DFT results

r2SCAN meta-GGA gives Zn5Se4S (R3m, no. 160) an average volume per atom of 22.1 Å3/atom.
r2SCAN+rVV10 predicts that GdRbS2 (R-3m, no. 166) has an average volume per atom of 27.6 Å3/atom. When it is measured, the volume is 27.92 Å³/atom (293 K, diffraction).
GGA-PBE gives LuHBr2 (P63/mmc, no. 194) an average volume per atom of 24.6 Å3/atom.
r2SCAN+rVV10 gives iron tellurate (P21, no. 4) an average volume per atom of 10.7 Å3/atom. In the lab, Fe2TeO6 (P42/mnm) shows a volume of 10.69 Å³/atom (diffraction).
r2SCAN+rVV10 predicts that chromium selenide bromide (Pmmn, no. 59) has an average volume per atom of 23.6 Å3/atom.
HSEsol predicts that K3Cu3P2 (R-3m) has an average volume per atom of 22.9 Å3/atom. Experiment gives K3Cu3P2 (R-3m) a volume of 23.53 Å³/atom (diffraction).
r2SCAN meta-GGA predicts that Be2IrCo (Fm-3m, no. 225) has an average volume per atom of 9.9 Å3/atom.
r2SCAN meta-GGA gives Nb2Lu4K2Rb2O13 (C2/c, no. 15) an average volume per atom of 15.1 Å3/atom.